compound, symmetry, functional, V/N [Å^3/atom], lab value
zincblende HgTe, -, PBE+D3, 35.0, volume = 33.85 Å³/atom (diffraction)
BaFeSi4O10, P4/ncc, RPBE, 15.3, volume = 14.19 Å³/atom (diffraction)
monoclinic Na2CdGe2Se6, Cc, OFR2, 26.9, "volume = 27.11 Å³/atom (296 K, diffraction)"
α-ThSi2-type LaSi2, I41/amd, r2SCAN, 21.9, -